First-principles data

When a (110) slab of lead hafnate (C2/m, monoclinic) (14.9-Å-thick slab) is calculated with r2SCAN+rVV10, the calculated smallest direct gap is 3.085 eV. In experiments on bulk PbHfO3 (perovskite, Pbam), the band gap is 3.4 eV (optical measurement).
We ran HSE06 on TaCo$_{8}$ (I4/mmm, tetragonal) and found that its calculated band gap is 0.00 eV.